Computed values

DFT (PBEsol) run on TlICl6 (R-3m) finished: ΔEf = -0.42 eV atom⁻¹
vdW-DF-C09 run on Ir4Mn (C2/m), at 4 GPa finished: electronic density of states near the Fermi level (within about 0.4 eV) = 0.936 states/eV per atom, largest single-site spin moment (m_max) = 1.980 Bohr magnetons
mTASK run on Fr2PtF5 (P4/mmm) (remark: doubtful: the k-mesh, or the interpolation on it, may be too coarse) finished: reflectance R at λ = 589 nm = 57.98 %, refractive index at a wavelength of 589 nm = 0.153, imaginary part of the refractive index at 589 nm = 0.358
DFT (PBEsol) run on Ag2HgSnS3Se (Pm) finished: volumetric mass density = 5.872 g/cm³, mean nearest-neighbour distance = 2.463 Å, length of lattice vector a = 7.202 Å, unit-cell parameter b = 8.220 Å, unit cell dimension c = 7.323 Å, ∠(a, c) of the conventional cell = 112.1 °
DFT (PBEsol) run on MgSn3N (Pm-3m) finished: lowest ω_opt(Γ) (< 0 if imaginary) = -112.2 cm⁻¹
r²SCAN+D3(BJ) run on Sn2N2BrI (Pmm2) finished: lowest ω_opt(Γ) (< 0 if imaginary) = 47.43 cm⁻¹
HSE06+BSE run on monoclinic CaGe2O5, +2.4% biaxial strain in the (100) plane finished: index of refraction at 589 nm (excitons included) = 1.925
BEEF-vdW run on Y4Au3Sb (I4/mmm) finished: electronic density of states near the Fermi level (within about 0.2 eV) = 0.934 states/eV per atom
WC run on IrPt2PdSi4 (Pm), +1% biaxial strain in the (010) plane finished: electronic density of states near the Fermi level (within about 0.2 eV) = 0.233 states/eV per atom
DFT (PBEsol) run on Mg2SiGeO6 (P1), -0.75% uniaxial strain along [001] (remark: doubtful: it relaxed to a cell whose proportions differ from the given one's by over 8%) finished: average electron effective mass = 0.38 m_e
HSEsol run on V2Pd2GeSi (Pmc2_1) finished: calculated energy gap = 0.00 eV
rev-vdW-DF2 run on ZrTaSe4 (C2/m) finished: mean atomic volume = 23.3 Å^3/atom
DFT (r2SCAN) run on Ta2NbW8 (C2/m), at 6 GPa finished: mean atomic volume = 16.1 Å^3/atom
DFT (r2SCAN) run on zinc metagermanate ilmenite, -2.25% biaxial strain in the (11-20) plane finished: median ħω of optical transitions = 10.98 eV, ΔE vs. the undeformed cell = 11.76 meV/atom, average in-plane stress (tensile positive) = -8.410 GPa
hybrid DFT (HSE06) run on orthorhombic-I ZrO2 (Pbca), +1.6% biaxial strain in the (001) plane finished: calculated energy gap = 5.23 eV [lab value: unstrained ZrO2 (phase not stated): band gap 6.0 eV (298 K)]
DFT (PBEsol) run on Ta4Ru3Co (I4/mmm) finished: mean atomic volume = 15.1 Å^3/atom
DFT (r2SCAN) run on MnFe4Pt3 (Pmm2) (remark: not the ground state; doubtful: it includes the strain energy of another functional's geometry) finished: ΔEf = -0.15 eV atom⁻¹
PET-OMAD-S (machine-learned potential) run on Mo4Se3 (R-3m) finished: elastic stiffness constant C11 = 64.85 GPa, elastic stiffness constant C12 = 242.4 GPa, elastic stiffness constant C13 = 64.33 GPa, elastic stiffness constant C33 = 283.6 GPa, elastic stiffness constant C44 = -533.5 GPa
MEAM (force field) run on MnCo3Ni12 (P4/mmm) finished: isotropic shear modulus μ (Hill approximation) = 88.03 GPa, Hill Young's modulus EH = 228.9 GPa, elastic stiffness constant C11 = 264.7 GPa, elastic stiffness constant C12 = 153.7 GPa, elastic stiffness constant C13 = 154.1 GPa, elastic stiffness constant C33 = 264.3 GPa
AM05 run on B4PBiSb2 (Pmm2) finished: calculated energy gap = 0.00 eV
hybrid DFT (HSE06) run on ordered Ge0.5Si3.5C (Imm2) finished: ΔEf = 0.20 eV atom⁻¹
DFT (r2SCAN) run on Fe6C3N2 (R-3m) (remark: doubtful: a missing or small moment may come from starting with too little spin, or none) finished: electronic density of states near the Fermi level (within about 0.4 eV) = 0.810 states/eV per atom, isotropic shear modulus μ (Hill approximation) = 57.80 GPa, Hill Young's modulus EH = 161.1 GPa, elastic stiffness constant C11 = 380.8 GPa, elastic stiffness constant C12 = 289.8 GPa, elastic stiffness constant C13 = 224.7 GPa
DFT (PBEsol) run on Sb4SSeTe4, ultrathin sheet, +2% uniaxial strain along a shortest lattice vector, other dimensions held finished: mh* (harmonic average over directions) = 0.318 m_e, ΔE vs. the undeformed cell = 2.240 meV/atom, uniaxial stress as force per unit width (positive for tension) = 1.212 N/m
DFT (r2SCAN) run on In5GaSb6 (C222) finished: length of lattice vector a = 6.487 Å, unit-cell parameter b = 19.45 Å, unit cell dimension c = 6.488 Å, volumetric mass density = 5.575 g/cm³, mean nearest-neighbour distance = 2.771 Å
hybrid DFT (HSE06) run on SrCaPt6Al4 (P6/mmm) finished: lowest ω_opt(Γ) (< 0 if imaginary) = 37.31 cm⁻¹
HSE06+D3(BJ) run on C14H8S2 (P21/c) finished: mean atomic volume = 10.8 Å^3/atom [lab value: volume 11.02 Å³/atom (123 K, diffraction)]
MACE-MPA-0 (machine-learned potential) run on LuSiNO2 (Imma) finished: ΔEf = -2.41 eV atom⁻¹
hybrid DFT (HSE06) run on Li2Ga2SiS6 (Cc) finished: ΔEf = -1.03 eV atom⁻¹
DFT (r2SCAN) run on ScLi4Sn (F-43m) finished: ΔEf = -0.13 eV atom⁻¹
DFT (r2SCAN) run on GeSn3TeSe3 (Imma), Imma order with 42% unlike pairs finished: ΔEf = -0.27 eV atom⁻¹
DFT (PBEsol) run on Cs3RhClF5 (Cm) finished: lowest ω_opt(Γ) (< 0 if imaginary) = 31.28 cm⁻¹, mean high-frequency relative permittivity = 2.308, zero-frequency electronic refractive index (directional average) = 1.519
MACE-MPA-0 (machine-learned potential) run on YSc2Se3 (P-3m1) finished: mean atomic volume = 21.6 Å^3/atom